Computed values

## TaRuPd2 (P4/mmm), (001) surface
r²SCAN results
work function: 4.17 eV

## rhombohedral La4S2Se (R-3m)
r²SCAN results
formation energy: -1.99 eV per atom

## Cu2InBSe4 (I-4), (101) surface
band alignment (HSE06, as a correction to r2SCAN+rVV10) results
margin for making hydrogen at pH 7 by HSE06: 0.10 eV
margin for making oxygen at pH 7 by HSE06: 0.43 eV
limiting margin for splitting neutral water by HSE06 at the most stable face: 0.10 eV

## Mg2NbN3 (C2/c), ion: Cu, by: interstitial, directions: 1
HSE06 (on a learned potential's structures, which DFT didn't relax again where its forces were small, with any size correction from that potential's own relaxations, and in HSE06's lattice) results
migration barrier for interstitial Cu along the easiest path, by HSE06: 0.776 eV

## trigonal CuS2Sc (P3m1)
PBEsol results
binding energy of a hydrogen-like donor: 33.4 meV
orbital radius of a hydrogen-like donor: 10.6 Å
static permittivity that screens a point charge: 19.6

## orthorhombic InO3Sc (Ibca)
GLLB-SC results
computed excess of the least direct gap over the band gap in GLLB-SC: 0.00 eV

## Ag2S (Cmcm), (130) surface
r²SCAN results
surface energy: 0.38 J/m²

## pyrochlore Cd2O7Ta2
r2SCAN+rVV10 results
computed band gap: 2.62 eV
experiment: band gap 3.35 eV

## chalcopyrite CuAlS2 (I-42d)
r2SCANh results
formation energy: -1.02 eV per atom

## Zn31GeO16S16 (C2)
r2SCANh results
magnetic moment: 0.00 μB per atom

## Sr3(BO3)As (P63/mmc)
r²SCAN results
bulk modulus: 60 GPa

## MnIn17Mo3O36 (P1)
r²SCAN results
density: 6.85 g/cm³
energy above competing phases: 37 meV/atom
cohesive energy: 4.75 eV/atom

## orthorhombic CaF6Zn2 (Pnma), (201) slab
r²SCAN results
surface energy: 0.61 J/m²

## orthorhombic Rb2Te3 (Pnma), (111) slab
r2SCAN+rVV10 results
surface energy: 0.27 J/m²

## In(SH)S (Pmn21)
r2SCAN+rVV10 results
volume: 18.1 Å³ per atom

## orthorhombic BiErO3 (Ibca)
r2SCAN+rVV10 results
remark: 4f moments left out
magnetic moment: 0.00 μB per atom

## tetragonal MgN2Zr (I4_1/amd)
HSE06 results
volume: 11.3 Å³ per atom

## MnCo5Ga4 (R-3m)
r²SCAN results
volume: 11.7 Å³ per atom

## orthorhombic Hf3Re (Immm)
PBEsol results
density: 15.44 g/cm³
energy above competing phases: -8 meV/atom
states at Fermi level: 0.78 per eV per atom

## rhombohedral Bi3InS6 (R3m)
the study of doping limits (r2SCAN+rVV10, against HSE06's band edges) results
n-type doping limit below the conduction-band bottom: -0.02 eV

## tetragonal InZn2Zr2 (P4/mbm)
r²SCAN results
magnetic moment: 0.00 μB per atom

## hexagonal AlNV2 (P6_3/mmc), (10-12) slab
r²SCAN results
work function: 3.85 eV

## trigonal FeNa6O36Ru5Sr18 (P-3)
r²SCAN results
computed band gap: 1.35 eV

## rhombohedral Fe2Ir3 (R-3m)
r²SCAN results
shear modulus: 140 GPa
Young's modulus: 359 GPa

## Sr3Ga2O6 (R-3)
r2SCAN+rVV10 results
volume: 16.1 Å³ per atom

## cubic LiMgPdSb (F-43m)
r2SCAN+rVV10 results
volume: 17.0 Å³ per atom

## monoclinic AsBiCdSn (Cc)
r2SCAN+rVV10 results
formation energy: -0.04 eV per atom

## monoclinic Al2Se6Zn3 (C2)
r²SCAN results
hole self-trapping energy: 0.29 eV
depth of the self-trapped hole's level: 0.99 eV

## cubic O8W2Zr (P2_13)
HSE06 results
computed band gap: 5.21 eV
experiment: band gap 4.0 eV

## tetragonal Sc2Tc (I4/mmm), (001) slab
r²SCAN results
surface energy: 0.80 J/m²

## MgZn2S3 (Cc)
r²SCAN results
density: 3.38 g/cm³
energy above competing phases: 20 meV/atom
cohesive energy: 3.45 eV/atom

## TbMn4Si2 (P42/mnm)
r²SCAN results
volume: 16.1 Å³ per atom